First-principles data

AgInSb in P4/nmm, tetragonal by HSE06 (remark: doubtful: it includes the strain energy of another functional's geometry) → energy of formation 0.1 eV/atom
brookite O2Ti, +1.6% [001] uniaxial strain by r²SCAN+D3(BJ)-ATM → energy relative to the unstrained cell 1.863 meV/atom, uniaxial stress, positive in tension 3.495 GPa
BaSr2Zn3O6 in C2 by PBEsol → mean electronic relative permittivity 4.099, long-wavelength refractive index (mean over directions) 2.025
Na3SeF in Pm-3m by HSE06 → lattice constant a 4.503 Å, density 3.036 g/cm³, mean distance to the nearest neighbour 2.438 Å
Ir4P4S3Te in R3, rhombohedral by r2SCAN → volume 16 Å³/atom
LaNiSi in I41md, tetragonal by rev-vdW-DF2 → volume 20 Å³/atom
B2CCeNi2 in I4/mmm, tetragonal by PBEsol → lowest optical phonon at the zone centre (negative if imaginary) 138.4 cm⁻¹
InN4Sc2Y in P4/mmm, tetragonal, -1% equibiaxial strain in (001) by LDA → volume 12 Å³/atom
AgTlTe in Pnma by AM05 → computed band gap 0.6 eV
ZnCd2Se3 in P3m1, -2% uniaxial strain along [0001] by PBEsol → lowest optical phonon at the zone centre (negative if imaginary) 22.40 cm⁻¹
AgPdTi2 in Fm-3m, cubic by MACE-MPA-0 (machine-learned potential) → lowest optical phonon at the zone centre (negative if imaginary) 44.52 cm⁻¹
MoIrZn in P4mm by r2SCAN → resistivity times mean free path, ρλ (along c) 33.30 10⁻¹⁶ Ω m²
AgAlS4Sn in I-4, tetragonal by HSE06 → lowest optical phonon at the zone centre (negative if imaginary) 58.59 cm⁻¹
Br5Rb2STa in I4mm, tetragonal, using the Cs2TaSBr5 cell parameters by r2SCAN → computed band gap 2.1 eV
LuWO4 in P2/c, +0.8% biaxial strain in the (010) plane by BEEF-vdW → density of states within about 0.4 eV of the Fermi level 0.488 states/eV per atom, energy relative to the unstrained cell 1.074 meV/atom, mean in-plane stress, positive in tension 2.018 GPa
Al6As2PSb3 in P3m1, trigonal, +1.5% equibiaxial strain in (0001) by SCAN+rVV10 → computed band gap 0.6 eV
OSr in P63/mmc, hexagonal, initially P63/mmc by r2SCAN → volume 20 Å³/atom; vs experimental value: OSr (Fm-3m): volume = 14.99 Å³/atom (diffraction)
Cd2GaNaO4 in I-42m, tetragonal by r2SCAN → volume 15 Å³/atom
CaPbMo2O8 in I-4 by PET-MAD-S 1.6 (machine-learned potential) → mean lattice thermal conductivity at 300 K 1.711 W/(m K), lattice thermal conductivity across the c axis at 300 K 1.802 W/(m K), lattice thermal conductivity along the c axis at 300 K 1.527 W/(m K), mean lattice thermal conductivity at 300 K with a single isotope of each element 1.717 W/(m K)
Mg6SSe2Te3 in Pm, monoclinic by LDA → volume 28 Å³/atom
Pb3SeTe2 in Immm, orthorhombic, +1% equibiaxial strain in (001) by HSE06 → computed band gap 0.9 eV
C4TaTi2V in R-3m, rhombohedral by r²SCAN+SOC → volume 10 Å³/atom
Ag6IrSc in Fm-3m, cubic by PBEsol → shear modulus (Hill average) 24.70 GPa, Young's modulus (Hill average) 69.86 GPa, elastic constant C11 142.6 GPa, elastic constant C12 132.3 GPa, elastic constant C44 59.89 GPa, Poisson's ratio (Hill average) 0.414
CSeTiZr in R3m, rhombohedral by PBEsol → volume 14 Å³/atom